First-principles data

According to DFT-PBEsol, monoclinic La6As2SbBi3 [C2/m] ((010)-plane biaxial strain: -2%) has an atomic volume of 31.8 Å^3/atom.
According to HSE06+D3, CBr4 [I-42m] (at 2 GPa) has an atomic volume of 26.7 Å^3/atom. In the lab, CBr4 (C2/c) at ambient pressure shows a volume of 31.88 Å³/atom (diffraction).
At the DFT-r2SCAN level, FeZn2Al6 [P-62m] (-1% biaxial strain in the (0001) plane) shows an atomic volume of 14.4 Å^3/atom.
According to SevenNet-0 (machine-learned potential), orthorhombic ZrNbCN [Pmma] ((001)-plane biaxial strain: -0.5%) has an atomic volume of 11.9 Å^3/atom.
At the DFT-r2SCAN level, Mn2SiGe [P21] (remark: doubtful) shows an atomic volume of 12.6 Å^3/atom.
According to MACE-MPA-0 (machine-learned potential), CoPdSi2 [P21] has an atomic volume of 12.4 Å^3/atom.
At the MACE-MPA-0 (machine-learned potential) level, Hf2Ge [I4/mcm] (-3% uniaxial strain along [110]) shows an atomic volume of 19.1 Å^3/atom.
At the GFN1-xTB (tight binding) level, orthorhombic tantalum niobium molybdenum sulfide TaNb2MoS8 [Pmm2] (under 0.5 GPa) (remark: doubtful: this method may have relaxed the cell to another structure than the given one) shows an atomic volume of 16.6 Å^3/atom.
According to DFT-HSE06, Cs4CdBi2Cl12 [R-3m] has an atomic volume of 34.3 Å^3/atom.
According to DFT-r2SCAN, CuBeSe2 [I-42d] (-1% uniaxial strain along [110]) has an atomic volume of 18.7 Å^3/atom.
At the DFT (LDA) level, cubic LaTiO3 [Pm-3m] (under 16 GPa) shows an atomic volume of 10.9 Å^3/atom. Experimentally, LaTiO3 (Pm-3m) at ambient pressure has a volume of 12.05 Å³/atom (diffraction).
According to DFT-PBEsol, CsKP3 [Fmmm] has an atomic volume of 31.5 Å^3/atom.
At the MACE-MPA-0 (machine-learned potential) level, orthorhombic intermetallic PdNiCuSn [Pmmm] shows an atomic volume of 14.5 Å^3/atom.
According to MACE-MPA-0+D3(BJ) (machine-learned potential), cubic zinc telluride ZnTe [F-43m] has an atomic volume of 28.6 Å^3/atom. In the lab, ZnTe (F-43m) shows a volume of 28.08 Å³/atom (diffraction).
According to PET-OMat-S (machine-learned potential), rhombohedral copper molybdenum fluoride CuMoF6 [R-3] has an atomic volume of 13.9 Å^3/atom.
According to DFT (LDA), tetragonal intermetallic Zr2MnZn [P4/mmm] (under 7.5 GPa) has an atomic volume of 15.5 Å^3/atom.
According to optB88-vdW, cubic GeH4 [I-43m] (under 1 GPa) has an atomic volume of 12.4 Å^3/atom.
According to DFT-PBEsol, tetragonal intermetallic CoCu2AuIn2 [P-4m2] has an atomic volume of 15.9 Å^3/atom.
According to rev-vdW-DF2, As2SSe2 [C2/m] (at 1 GPa) has an atomic volume of 22.3 Å^3/atom.
At the DFT-r2SCAN level, orthorhombic BeHgGe2As4 [Fmm2] shows an atomic volume of 22.4 Å^3/atom.
According to WC, cubic GeTe has an atomic volume of 25.9 Å^3/atom. Experiment gives GeTe (Fm-3m) a volume of 27.16 Å³/atom (diffraction).
According to PET-OMat-S+D3(BJ) (machine-learned potential), triclinic C4H5NO4S [P-1] ((001)-plane biaxial strain: +1.5%) has an atomic volume of 10.4 Å^3/atom. Measurements on unstrained C4H5NO4S (P-1) find a volume of 10.29 Å³/atom (150 K, diffraction).
At the DFT-PBEsol level, rhombohedral intermetallic Sc4RhCu2In [R-3m] (under 8 GPa) shows an atomic volume of 16.6 Å^3/atom.
At the r²SCAN+D3(BJ) level, CS2 [Cmce] shows an atomic volume of 25.5 Å^3/atom.